First-principles data

chalcopyrite CuAlS2 (space group I-42d) | revPBE+D3 | formation energy per atom: -0.79 eV/atom
CsCl-type thallium iodide (space group Pm-3m, No. 221) | PET-MAD, harmonic, on a structure that the potential relaxed and DFT didn't (remark: without LO-TO splitting) | top zone-centre optical mode: 25 cm^-1; vs experiment: zone-centre TO phonon 52 cm⁻¹ (CsCl type)
B1 silver bromide | PBE | volume per atom: 24.9 A^3/atom; vs experiment: volume 24.07 Å³/atom (diffraction)
KEuSiS₄ (space group P2₁, No. 4) | HSE06 | calculated E_g: 1.11 eV; vs experiment: band gap 1.72 eV
silver tungstate (space group Pnn2, No. 34) | MS2 (remark: without LO-TO splitting) | top zone-centre optical mode: 873 cm^-1; vs experiment: Ag2WO4 (Fd-3m): highest zone-centre phonon 912 cm⁻¹ (powder, micro-Raman)
Ba₅(BO₃)₃F (space group Pnma, No. 62) | BEEF-vdW | calculated minimum direct band gap: 4.11 eV; vs experiment: optical gap 5.3 eV (orthorhombic, Sr5(BO3)3F type, single crystal, 300 K, optical absorption)
neodymium gallate (space group Pnma, No. 62) | PBE0 | unit-cell parameter a: 5.531 Å | b lattice parameter: 7.711 Å | c lattice constant: 5.417 Å; vs experiment: a = 5.495, b = 7.687, c = 5.418 Å (diffraction, on the paper's own axes)
monoclinic gallium telluride | r2SCAN0 | static dielectric constant ε_0: 8.8; vs experiment: static permittivity 10.6 (in the basal plane)
Tl₆SI₄ (space group P4/mnc, No. 128) | r2SCANh | unit-cell parameter a: 9.328 Å | c lattice constant: 9.859 Å; vs experiment: a = 9.176, c = 9.588 Å (293 K, diffraction)
carobbiite (potassium fluoride) | r²SCAN | volume per atom: 18.8 A^3/atom; vs experiment: volume 19.11 Å³/atom (diffraction)
γ-copper(I) bromide, using the r²SCAN-relaxed structure | DD-r2SCANH with spin-orbit coupling | calculated minimum direct band gap: 2.63 eV; vs experiment: band gap 2.91 eV (zinc blende, 300 K)
LiSn₂As₂ (space group R-3m, No. 166) | RPBE | volume per atom: 25.2 A^3/atom
zircon-type yttrium orthovanadate | SCAN | volume per atom: 13.2 A^3/atom; vs experiment: volume 13.28 Å³/atom (diffraction)
thiospinel CuRh₂S₄ | rev-vdW-DF2 | longitudinal sound speed: 5.36 km/s | v_T: 2.44 km/s | Debye temp.: 319 K
K₂Au₂SnS₄ (space group P-1, No. 2) | SCAN | formation energy per atom: -0.81 eV/atom
heptachromium tricarbide (space group Pnma, No. 62) | r2SCAN+D4 | volume per atom: 9.2 A^3/atom; vs experiment: volume 9.63 Å³/atom (diffraction)